First-principles data

ordered Mg0.5Zn0.5O (I-42d) (biaxial ε_∥ = +1%, (100) plane) was studied in PBE+D3, where its atomic volume equals 12 A^3/atom. Within PBE+D3(BJ), TlAlPAs (P3m1) is found to have an atomic volume of 25 A^3/atom. Zr2TiSSe5 (Cm) (+2% [010] uniaxial strain) was studied in PBE+D3(BJ), where its atomic volume equals 23 A^3/atom. manganese(II) selenide (F-43m) (non-spin-polarized) was studied in DFT-LDA, where its atomic volume equals 17 A^3/atom. Measurements on MnSe (F-43m) find a volume of 24.64 Å³/atom (diffraction). Within DFT (PBE), CaYAl8 (Cmmm) (-1.2% uniaxial strain along [010]) is found to have an atomic volume of 20 A^3/atom. ordered Mg0.75Zn0.25O (Cmmm) (+1.5% [100] uniaxial strain) was studied in DFT (PBE), where its atomic volume equals 10 A^3/atom. Within PET-MAD-S 1.6 (machine-learned potential), InVC2 (P3m1) (+2% [0001] uniaxial strain) is found to have an atomic volume of 14 A^3/atom. MnNi3O4 (P2/m) (-1% biaxial strain in the (001) plane) was studied in rigid-ion Morse (force field), where its atomic volume equals 9 A^3/atom.